{"formula": "trippkeite (copper(II) metaarsenite)", "lab value": "volume 14.65 Å³/atom (diffraction)", "xc": "r²SCAN+U", "volume per atom [Å³ per atom]": 15}
{"formula": "cubic magnesium germanide", "xc": "BEEF-vdW", "volume per atom [Å³ per atom]": 22}
{"formula": "Ba3Zr2S7", "sg": "P42/mnm", "lab value": "band gap 1.28 eV (single crystal, 295 K, photoluminescence peak)", "xc": "r²SCANh", "calculated direct gap Eg^dir [eV]": 1.73}
{"formula": "rutile-type nickel fluoride", "lab value": "C33 220.8 GPa (300 K, ultrasonic pulse superposition), C44 46.5 GPa (300 K, ultrasonic pulse superposition), C66 99.4 GPa (300 K, ultrasonic pulse superposition)", "xc": "rVV10", "C33 [GPa]": 211, "C44 [GPa]": 38.2, "C66 [GPa]": 93.7}
{"formula": "zinc-blende indium antimonide", "sg": "F-43m", "lab value": "zone-centre TO phonon 22.6 meV (300 K)", "xc": "HSE06+D3", "TO phonon wavenumber at the Brillouin zone centre [cm^-1]": 188}
{"formula": "CsCl-type CsBr", "sg": "Pm-3m", "lab value": "highest zone-centre phonon 76.39 cm⁻¹ (measured phonon dispersion)", "xc": "revTPSS", "remark": "without LO-TO splitting", "highest optical phonon frequency at Γ [cm^-1]": 64}
{"formula": "GdScO3", "sg": "Pnma", "xc": "HSE06", "optical dielectric constant": 4.20}
{"formula": "hausmannite (manganese(II,III) oxide)", "xc": "HSE06+D3", "remark": "D3 may have made this false", "polycrystalline shear modulus G [GPa]": 52.0, "isotropic Young's modulus [GPa]": 140, "isotropic Poisson's ratio": 0.346, "C11 [GPa]": 289, "C12 [GPa]": 87.0, "C13 [GPa]": 113}
{"formula": "KTiO(AsO4)", "sg": "Pna21", "lab value": "volume 14.56 Å³/atom (diffraction)", "xc": "LDA", "volume per atom [Å³ per atom]": 14}
{"formula": "WCl4", "sg": "C2/m", "lab value": "formation enthalpy -443 kJ/mol (298 K)", "xc": "PBE", "heat of formation [eV/atom]": -0.9}
{"formula": "zinc-blende InP", "sg": "F-43m", "lab value": "Debye temperature 321 K (zincblende, 300 K)", "xc": "B3LYP", "Debye characteristic temperature [K]": 309}
{"formula": "Eu3S4", "sg": "I-43d", "xc": "r2SCAN", "cohesive energy per atom [eV/atom]": 4.81}
{"formula": "Ba6SbB3S12", "sg": "P21/c", "xc": "LDA", "a [angstrom]": 12.616, "b-axis length [angstrom]": 20.666, "lattice constant c [angstrom]": 8.158, "beta [degrees]": 101.36}
{"formula": "Cs2KMnF6", "sg": "Fm-3m", "xc": "LAK", "Mn spin moment [μ_B]": 3.27}
{"formula": "BaSn2S5", "sg": "Pccn", "xc": "RPBE", "heat of formation [eV/atom]": -0.8}
{"formula": "1T-TiTe2", "sg": "P-3m1", "lab value": "a = 3.778 Å (CdI2 type)", "xc": "BLYP", "remark": "it relaxed far from the starting structure", "a [angstrom]": 3.905, "lattice constant c [angstrom]": 13.143}